First-principles data

FeMnAs [P4/nmm], +1.5% biaxial strain in the (001) plane / GGA-PBEsol / volume 13 Å³ per atom; vs experiment: unstrained FeMnAs (P4/nmm): volume 14.00 Å³/atom (diffraction)
MoNbS$_{4}$ [P$\bar{6}$m2], +0.5% uniaxial strain along [1-100] / LDA / volume 18 Å³ per atom
WTeMo$_{2}$O$_{12}$ [Cm], -1.5% biaxial strain in the (001) plane / optB88-vdW / volume 14 Å³ per atom
AlGa$_{4}$InSb$_{6}$ [Cm] / PET-OMat-S (machine-learned potential) / volume 31 Å³ per atom
InAlGaScO$_{6}$ [R3], +0.75% uniaxial strain along [0001] / SevenNet-0+D3(BJ) (machine-learned potential) / volume 11 Å³ per atom
Nb$_{2}$Zr$_{2}$HfN$_{5}$ [R3m] / PET-MAD-S 1.6 (machine-learned potential) / volume 12 Å³ per atom
InPS$_{2}$Te$_{2}$ [C2], -1% biaxial strain in the (001) plane / PBE+D3(BJ) / volume 29 Å³ per atom
BAlAsSb [R3m] / PBE+D3 / volume 21 Å³ per atom
Ni$_{3}$PtRu$_{3}$Ge$_{4}$ [P3m1], -1.5% biaxial strain in the (0001) plane / GGA-PBEsol / volume 14 Å³ per atom
VTiHf$_{2}$O$_{8}$ [P2], -1.2% uniaxial strain along [010] / MACE-MPA-0 (machine-learned potential) / volume 13 Å³ per atom
ordered Cd$_{0.5}$Zn$_{0.5}$S$_{0.5}$Se$_{0.5}$ [P3m1], +1% biaxial strain in the (0001) plane / GGA-PBE / volume 25 Å³ per atom
PbGeP$_{2}$ [P3m1], -1.2% biaxial strain in the (0001) plane / PBE+D3(BJ) / volume 26 Å³ per atom
magnetite (Fe$_{3}$O$_{4}$) [Fd$\bar{3}$m], +2.4% biaxial strain in the (001) plane / GGA-PBE (remark: not the ground state) / volume 11 Å³ per atom; vs experiment: unstrained Fe3O4 (Fd-3m): volume 10.56 Å³/atom (diffraction)
PbZrO3 [P4mm] / GGA-PBE / volume 15 Å³ per atom; vs experiment: PbZrO3 (Pbam): volume 14.27 Å³/atom (100 K, diffraction)
SiSn [P3m1], -1.5% biaxial strain in the (0001) plane / MACE-MPA-0 (machine-learned potential) / volume 27 Å³ per atom
SnZrO$_{4}$ [P$\bar{3}$m1], +0.75% biaxial strain in the (0001) plane / PET-OMat-S+D3(BJ) (machine-learned potential) / volume 14 Å³ per atom
ordered Zr$_{0.25}$Ti$_{0.75}$Si [Pm], at 2 GPa / r²SCAN / volume 15 Å³ per atom
TiTa3NbC5 [R3m], +0.75% biaxial strain in the (10-10) plane / GGA-PBE / volume 11 Å³ per atom
Zn2As2O7 [C2/m] / PET-MAD-S 1.6 (machine-learned potential) / volume 12 Å³ per atom; vs experiment: Zn2As2O7 (C2/c): volume 12.13 Å³/atom (240 K, diffraction)
stannite SnHgCu$_{2}$Se$_{4}$ [I$\bar{4}$2m] / r²SCAN / volume 25 Å³ per atom; vs experiment: volume 24.25 Å³/atom (diffraction)
V$_{3}$MnLi$_{2}$O$_{8}$ [R3m], -1.5% uniaxial strain along [0001] / PET-OMat-S (machine-learned potential) / volume 11 Å³ per atom
Mo6Ni6C [Fd-3m] / GGA-PBE / volume 12 Å³ per atom
CrNb$_{3}$Ti$_{2}$N$_{6}$ [P3m1], -1% uniaxial strain along [11-20] / GGA-PBEsol / volume 10 Å³ per atom
Ga$_{9}$ScLa$_{2}$ [P$\bar{3}$m1] / PET-OMAD-S (machine-learned potential) / volume 20 Å³ per atom